DFT results

With HSE06 + SOC, we obtain for mobile holes (h⁺) in HgVO3 (P-1) an absolute Seebeck coefficient S(T = 600 K) at doping level N = 1e+18 cm⁻³ of 657 μV K⁻¹, an absolute Seebeck coefficient S(T = 600 K) at doping level N = 1e+19 cm⁻³ of 458 μV K⁻¹, an absolute Seebeck coefficient S(T = 600 K) at doping level N = 1e+20 cm⁻³ of 261 μV K⁻¹ and an absolute Seebeck coefficient S(T = 600 K) at doping level N = 1e+21 cm⁻³ of 78 μV K⁻¹. With r²SCAN, we obtain for trigonal potassium lithium sulfate an electronic contribution to the dielectric constant of 2.19, an ε_0 − ε_∞ of 2.97, an index of refraction of 1.48, a birefringence Δn of 0.002, a reflectivity below the band gap of 0.037 and an optical polarizability of 6.66 Å³ per formula unit. As measured, KLiSO4 (II, P63) has a size of the birefringence of 0.0006 (at 546.1 nm). As measured, KLiSO4 (P63) has a refractive index of 1.469 (powder, at 589 nm, along c, grain immersion in white light). Calculations on G-phase Ti6Co16Si7 with r²SCAN (remark: without LO-TO splitting) yield a top zone-centre optical mode of 505 cm-1. Calculations on mobile holes (h⁺) in scheelite-type lutetium orthovanadate with r2SCAN + SOC yield an absolute Seebeck coefficient S(T = 300 K) at doping level N = 1e+18 cm⁻³ of 725 μV K⁻¹, an absolute Seebeck coefficient S(T = 300 K) at doping level N = 1e+19 cm⁻³ of 527 μV K⁻¹, an absolute Seebeck coefficient S(T = 300 K) at doping level N = 1e+20 cm⁻³ of 332 μV K⁻¹ and an absolute Seebeck coefficient S(T = 300 K) at doping level N = 1e+21 cm⁻³ of 156 μV K⁻¹. With r²SCAN, we obtain for Ba2Mg17 (R-3m) a resistivity ρ at 300 K of 33 micro-ohm cm. Calculations on Na2VOF4 (C2/c) with r2SCAN+U yield a one-dimensional rms displacement of Na atoms at 0 K of 0.067 Å, a one-dimensional rms displacement of V atoms at 0 K of 0.043 Å, a one-dimensional rms displacement of O atoms at 0 K of 0.073 Å and a one-dimensional rms displacement of F atoms at 0 K of 0.066 Å. Calculations on CdZn2S3 (Cc) with r²SCAN yield an elastic constant C44 of 24.6 GPa, an elastic constant C55 of 23.6 GPa, an elastic constant C66 of 31.9 GPa, an elastic constant C15 of 11.5 GPa, an elastic constant C25 of -10.5 GPa and an elastic constant C35 of 0.3 GPa. With r2SCAN and HSE06, we obtain for KAgNpS3 (Cmcm) a strongest infrared line wavenumber of 188 cm-1, an intensity of the strongest IR band of 792 km/mol, a total IR intensity of 1775 km/mol and a highest LO frequency of the IR-active modes of 293 cm-1. With r2SCAN+rVV10, we obtain for Sr4AsPBr2 (P2/m) (at 300 K) a median phonon mean free path for heat conduction of 15 nm, a median speed of heat-carrying phonons of 1.8 km s⁻¹ and a median phonon scattering time for heat-carrying modes of 7.1 ps. Calculations on CaMg2SbAs (P3m1) with r2SCAN+rVV10 yield a maximum phonon frequency of 316 cm-1, a frequency of the highest longitudinal optical (LO) mode at the Γ point of 286 cm-1, a ⟨ω_ph⟩ of 174 cm-1, a Debye characteristic temperature from the first moment of the phonon spectrum of 333 K, a maximum phonon gap of 0 cm-1 and a phonon zero-point energy E_ZP of 32.3 meV per atom. With HSE06 + SOC, we obtain for conduction electrons in hafnium disulfide (R-3m) a peak thermoelectric power factor per relaxation time at 300 K of 18 ×10¹⁰ W/(m K² s), a peak thermoelectric power factor per relaxation time at 600 K of 45 ×10¹⁰ W/(m K² s) and a peak thermoelectric power factor per relaxation time at 900 K of 83 ×10¹⁰ W/(m K² s). Calculations on Ba(BF4)F (Pmn21) with r²SCAN (remark: signs depend on the cell's orientation) yield an electronic contribution to the Pockels coefficient r33 of -0.23 pm/V, an electronic contribution to the Pockels coefficient r51 of 0.13 pm/V, an electronic contribution to the Pockels coefficient r13 of 0.13 pm/V, an electronic contribution to the Pockels coefficient r23 of 0.05 pm/V and an electronic contribution to the Pockels coefficient r42 of 0.05 pm/V. With r2SCAN + SOC, we obtain for mobile holes (h⁺) in lithium cesium sulfate (Pnma) an absolute Seebeck coefficient S(T = 600 K) at doping level N = 1e+18 cm⁻³ of 803 μV K⁻¹, an absolute Seebeck coefficient S(T = 600 K) at doping level N = 1e+19 cm⁻³ of 605 μV K⁻¹, an absolute Seebeck coefficient S(T = 600 K) at doping level N = 1e+20 cm⁻³ of 407 μV K⁻¹ and an absolute Seebeck coefficient S(T = 600 K) at doping level N = 1e+21 cm⁻³ of 213 μV K⁻¹. With r2SCAN + SOC, we obtain for conduction electrons in CuAlTeSe (I212121) an absolute Seebeck coefficient S(T = 300 K) at doping level N = 1e+18 cm⁻³ of -274 μV K⁻¹, an absolute Seebeck coefficient S(T = 300 K) at doping level N = 1e+19 cm⁻³ of -109 μV K⁻¹ and an absolute Seebeck coefficient S(T = 300 K) at doping level N = 1e+20 cm⁻³ of -32 μV K⁻¹. Calculations on Nb3S5 (P1) with HSE06 + SOC yield an undoped electrical conductivity over relaxation time along the best-conducting direction at 300 K of 4.5 ×10¹⁸ per Ω m s, an undoped electrical conductivity over relaxation time along the best-conducting direction at 600 K of 9.1 ×10¹⁸ per Ω m s, an undoped electrical conductivity over relaxation time along the best-conducting direction at 900 K of 15 ×10¹⁸ per Ω m s, a second-largest principal value of intrinsic σ/τ at 300 K of 3.3 ×10¹⁸ per Ω m s, a second-largest principal value of intrinsic σ/τ at 600 K of 6.5 ×10¹⁸ per Ω m s and a second-largest principal value of intrinsic σ/τ at 900 K of 9.8 ×10¹⁸ per Ω m s. Calculations on SrGa2(P2O7)2 (P-1) (at 300 kelvin) with r²SCAN yield a size of cubic forces relative to harmonic forces in per cent for classical thermal motion of 13, a four-phonon share of heat-carrying phonon scattering in per cent of 11 and a percentage contribution of tunneling to thermal conductivity of 12. With HSE06 + SOC, we obtain for electrons in AgAsTeO6 (P-31c) a peak thermoelectric power factor per relaxation time at 300 K of 2.6 ×10¹⁰ W/(m K² s), a peak thermoelectric power factor per relaxation time at 600 K of 7.2 ×10¹⁰ W/(m K² s) and a peak thermoelectric power factor per relaxation time at 900 K of 13 ×10¹⁰ W/(m K² s). With r2SCAN and r2SCAN+rVV10, we obtain for diphosphorus triselenide (P21/c) a highest LO frequency of the IR-active modes of 397 cm-1. With r²SCAN, we obtain for ordered Mg0.5Cd0.5S (I-42d) a one-dimensional rms displacement of Mg atoms at 0 K of 0.060 Å, a one-dimensional rms displacement of Cd atoms at 0 K of 0.046 Å and a one-dimensional rms displacement of S atoms at 0 K of 0.054 Å. Calculations on Ba4Ti11O26 (P1) with r²SCAN (remark: signs depend on the cell's orientation) yield an ionic contribution to the Pockels coefficient r61 of -6.45 pm/V, an ionic contribution to the Pockels coefficient r23 of -5.52 pm/V, an ionic contribution to the Pockels coefficient r33 of -4.19 pm/V, an ionic contribution to the Pockels coefficient r13 of -3.73 pm/V, an ionic contribution to the Pockels coefficient r11 of 3.69 pm/V and an ionic contribution to the Pockels coefficient r21 of 3.60 pm/V. Calculations on orthorhombic platinum monogermanide with r²SCAN yield an avg. on-site spring constant k of Pt of 136 N/m and an avg. on-site spring constant k of Ge of 147 N/m. Calculations on La2AgP2O (C2/m) with r²SCAN yield a shortest P–P distance of 2.21 Å, a NN La–O separation of 2.41 Å and a NN Ag–P separation of 2.47 Å. Calculations on Zn2NI (Pnma) with r²SCAN yield an rms vibrational amplitude of Zn in the a direction at 298 K of 0.133 Å, a Zn rms displacement from equilibrium along b, ⟨u_b²⟩^(1/2), at 298 K of 0.163 Å, an rms thermal displacement of Zn atoms parallel to c at 298 K of 0.150 Å, an rms vibrational amplitude of N in the a direction at 298 K of 0.090 Å, a N rms displacement from equilibrium along b, ⟨u_b²⟩^(1/2), at 298 K of 0.099 Å and an rms thermal displacement of N atoms parallel to c at 298 K of 0.098 Å. With r²SCAN, we obtain for BaMgAsF (P4/nmm) (at 600 kelvin) a cutoff frequency for 50% of the phonon heat transport of 55 cm-1 and a cutoff frequency for 90% of the phonon heat transport of 232 cm-1.